DFT results

K2Na2Gd4Nb2O13 (C2/c) by r²SCAN => atomic volume 14.7 Å³/atom; vs experimental value: volume = 14.74 Å³/atom (294 K, diffraction)
SrIn2I8 (I422), (001) surface by r²SCAN+rVV10 => specific surface energy 0.05 J/m^2